Computed values

vdW-DF-cx predicts that TiReSe4 (P-6m2, hexagonal) (at p = 1.5 GPa) has a density of states within about 0.2 eV of the Fermi level of 0.744 states/eV per atom.
vdW-DF-C09 predicts that Mn2CoAgSb2 (R3m, rhombohedral) has a density of states within about 0.2 eV of the Fermi level of 0.342 states/eV per atom, a spin polarisation near the Fermi level of 74.20 % and a largest spin moment on one atom of 4.044 μB.
r2SCAN+rVV10 gives Cd3SeTe2 (P-3m1, trigonal) (remark: doubtful) a density of states within about 0.2 eV of the Fermi level of 0.244 states/eV per atom.
PBE gives a nanosheet of iridium dioxide (IrO2) a density of states within about 0.2 eV of the Fermi level of 0.829 states/eV per atom.
PBE predicts that HfSnS3Se (Cm, monoclinic) (remark: doubtful) has a density of states within about 0.2 eV of the Fermi level of 0.103 states/eV per atom.
PBEsol predicts that Pb3HgVP4 (P-43m) (at 4 GPa) (remark: doubtful) has a density of states within about 0.2 eV of the Fermi level of 0.479 states/eV per atom.
Experimentally, Ge (Fd-3m) has a shear modulus of 52 GPa (300 K), a Young's modulus of 132 GPa and a Poisson's ratio of 0.207 (isotropic average of measured elastic constants). PBE predicts that germanium-II has a density of states within about 0.2 eV of the Fermi level of 0.412 states/eV per atom, a mean Fermi velocity of 13.28 10⁵ m/s, a shear modulus (Hill average) of 35.61 GPa, a Young's modulus (Hill average) of 91.24 GPa, an energy relative to the lonsdaleite structure of 204.3 meV/atom and a Poisson's ratio (Hill average) of 0.281.
LDA gives CoCuAl2 (P4/mmm) a density of states within about 0.2 eV of the Fermi level of 0.528 states/eV per atom, a mean Fermi velocity of 4.275 10⁵ m/s and a largest spin moment on one atom of 0.000 μB.
PBEsol predicts that a sheet of Cr2PbGeI2 (+1.5% biaxial strain in its plane) (remark: doubtful) has a density of states within about 0.2 eV of the Fermi level of 0.417 states/eV per atom and a spin polarisation near the Fermi level of 65.49 %.
PBE gives FeCo2Ni (Cmmm, orthorhombic) (-1% isotropic strain within the (001) plane) a density of states within about 0.2 eV of the Fermi level of 0.958 states/eV per atom, a mean Fermi velocity of 2.827 10⁵ m/s, a spin polarisation near the Fermi level of -68.32 %, a largest spin moment on one atom of 2.553 μB, an energy relative to the unstrained cell of 2.882 meV/atom and a mean in-plane stress, positive in tension of -3.662 GPa.
rev-vdW-DF2 predicts that WVSeTe3 (P3m1) (on the lattice of WMoSeTe3) (remark: doubtful) has a density of states within about 0.2 eV of the Fermi level of 0.331 states/eV per atom and a spin polarisation near the Fermi level of -38.46 %.
PBE predicts that LiGaGe (P6_3mc, hexagonal) (biaxially strained by +2% in the (0001) plane, cell otherwise fixed) has a density of states within about 0.2 eV of the Fermi level of 0.104 states/eV per atom.